DFT results

## Cl$_2$HK$_3$ [P-3m1, no. 164], at the lattice parameters of Rb$_3$HCl$_2$
r²SCAN results
calculated lowest direct bandgap: 4.175 eV

## MgCdO2 [R-3m], +1% biaxial strain in the (0001) plane
rev-vdW-DF2 results
mean atomic volume: 11.5 Å^3/atom

## cesium hydrosulfide [P2$_1$/m, no. 11]
HSEsol results
calculated lowest direct bandgap: 4.209 eV

## CLaSi$_2$V$_2$ [P4/mmm, no. 123], at the lattice parameters of LaMo$_2$Si$_2$C
PBEsol+SOC results
electronic DOS in a window of about ±0.2 eV centered on the Fermi energy: 0.763 states/eV per atom

## Al$_2$Hf [P6/mmm, no. 191]
TM results
mean atomic volume: 17.2 Å^3/atom

## AsB$_3$PSb [P3m1, no. 156], -2.25% equibiaxial strain in (0001)
MS-B86bl results
calculated lowest direct bandgap: 1.970 eV

## CuTi$_3$ [I4/mmm, no. 139]
TPSS results
electronic DOS in a window of about ±0.2 eV centered on the Fermi energy: 1.462 states/eV per atom
average Fermi velocity: 1.846 10⁵ m/s

## HfMgNiZn [F-43m, no. 216], at the lattice parameters of MgHfPtZn
LDA results
electronic DOS in a window of about ±0.2 eV centered on the Fermi energy: 0.574 states/eV per atom
average Fermi velocity: 4.027 10⁵ m/s
max. atomic spin moment m$_s$: 0.000 μB

## Cd$_2$Cs$_2$Li$_2$SeTe$_3$ [C2, no. 5]
PBEsol results
orientationally averaged effective hole mass (harmonic average): 0.445 m0
arithmetic mean of the Voigt and Reuss shear moduli: 12.25 GPa
VRH Young's modulus: 30.77 GPa
ω$_{max}$(Γ) of the simulation cell: 304.3 1/cm
E$_{mix}$ (ref. CsLiCdTe$_2$ and CsLiCdSe$_2$, both I-4m2): 6.502 meV per atom
VRH Poisson's ratio: 0.255

## Pt$_2$ScZn$_3$ [P6/mmm, no. 191], +0.5% equibiaxial strain in (0001)
PBEsol results
electronic DOS in a window of about ±0.2 eV centered on the Fermi energy: 0.551 states/eV per atom
total energy per atom referenced to zero strain: 0.645 meV per atom
average in-plane stress (tensile positive): 1.213 GPa

## Pb3SeTe2 [Immm]
TPSS results
remark: doubtful: it includes the strain energy of another functional's geometry
formation energy per atom: -0.45 eV/atom

## MnCo2Ge [Fm-3m]
rev-vdW-DF2+SOC results
electronic DOS in a window of about ±0.2 eV centered on the Fermi energy: 0.312 states/eV per atom
max. atomic spin moment m$_s$: 2.999 μB
magnitude of the largest atomic orbital magnetic moment: 0.029 μB
experimental value: ordered moment 3.61 μB (for Mn, spin moment, neutron scattering)

## Rh$_3$Sn [Pm-3m, no. 221], at the lattice parameters of Ni$_3$Sn
vdW-DF3-opt1 results
electronic DOS in a window of about ±0.2 eV centered on the Fermi energy: 0.785 states/eV per atom
average Fermi velocity: 4.081 10⁵ m/s

## GaOPS$_3$ [P1, no. 1], uniaxial [001] strain of -1.2%
r²SCAN results
calculated lowest direct bandgap: 3.433 eV

## Ga$_2$Na$_2$SSe$_3$ [C2, no. 5]
HSE06 results
cell parameter a: 11.55 Å
unit-cell parameter b: 6.558 Å
cell length c: 6.485 Å
density: 3.652 g/cc
mean NN distance: 2.458 Å
interaxial angle β in the conventional cell: 122.8 °

## SrS2 [Immm]
SevenNet-l3i5 (machine-learned potential) results
formation energy per atom: -1.39 eV/atom

## magnesium silicon nitride [P3m1, no. 156], at the lattice parameters of MgGeN$_2$
rMS-RPBEl results
calculated lowest direct bandgap: 1.232 eV
experimental value: MgSiN2 (Pna21): smallest direct gap 6.35 eV (film, optical transmittance)

## Mg$_3$Pd$_2$Sc$_3$Si [P-62m, no. 189]
PET-OMAD-S (machine-learned potential) results
remark: doubtful: it relaxed to a cell whose proportions differ from the given one's by over 8%
arithmetic mean of the Voigt and Reuss shear moduli: 27.21 GPa
VRH Young's modulus: 73.28 GPa
elastic tensor component C$_{11}$: 105.8 GPa
elastic tensor component C$_{12}$: 68.26 GPa
elastic tensor component C$_{13}$: 67.67 GPa
elastic tensor component C$_{33}$: 98.77 GPa

## HfRh$_4$Zr [F-43m, no. 216]
WC results
mean atomic volume: 16.2 Å^3/atom

## GaAl5P5As [Cm], at 2 GPa
r²SCAN results
static dielectric constant κ: 9.8

## WRuCu2 [Ama2]
SevenNet-l3i5 (machine-learned potential) results
formation energy per atom: 0.19 eV/atom

## AlNb$_2$Sc [P4/mmm, no. 123]
PBEsol results
remark: without LO-TO splitting
highest Γ-point phonon frequency: 343 1/cm

## InOSc$_2$Zr [P4/mmm, no. 123]
r2SCAN+rVV10 results
mean atomic volume: 17.5 Å^3/atom

## antiperovskite potassium auride oxide
HSE06 results
calculated lowest direct bandgap: 1.517 eV